Simulation summary

Rb2Zn3(SeO3)4 (P21/c) by r2SCAN+D3 => mean atomic volume 17.0 Å³ per atom [observed: volume = 17.32 Å³/atom (293 K, diffraction)]
Ruddlesden-Popper strontium orthotitanate by PBEsol => calculated E_g (direct) 2.14 eV
BaV2O8Se (Pnma, No. 62) by PBEsol => mean atomic volume 13.9 Å³ per atom [observed: volume = 14.02 Å³/atom (296 K, diffraction)]
Cr23C6 (Fm-3m, No. 225) by PBEsol => magnetization M 0.00 μB/atom
c-Zr3N4 (I-43d) by B3LYP => calculated band gap 2.16 eV [observed: band gap = 1.6 eV (cubic (c-Zr3N4))]
Li2MoO4 (R-3) by r2SCAN+rVV10 => static dielectric constant 5.2 [observed: static permittivity = 5.5 (ceramic, microwave frequency, sintered at 540 C)]
RbCoF3 (Pm-3m) by PBE+U (remark: the highest polar mode's) => ω_TO(Γ) 336 cm-1
scandium chloride (R-3, No. 148) by rVV10 => unit-cell parameter a 6.380 angstrom, cell parameter along the c axis 17.441 angstrom [observed: a = 6.384, c = 17.78 Å (BiI3 type)]
wolframite indium niobate by r2SCAN+D4 => aggregate shear modulus 68.9 GPa, Young's modulus of a randomly oriented polycrystal 184 GPa, isotropic Poisson ratio ν 0.333, elastic stiffness coefficient c11 272 GPa, elastic stiffness coefficient c12 154 GPa, elastic stiffness coefficient c13 156 GPa
GdAg2 (I4/mmm) by MACE-MPA-0 (a learned potential that was trained on PBE), at its own relaxed structure and not DFT's => ΔH_f -0.29 eV per atom
alpha-Ti (P63/mmc) by r2SCAN+D4 => bulk modulus B 118 GPa [observed: bulk modulus = 110 GPa (hcp)]
Nb2Mn4O9 (P-3c1, No. 165) by PBE0 => calculated band gap 4.40 eV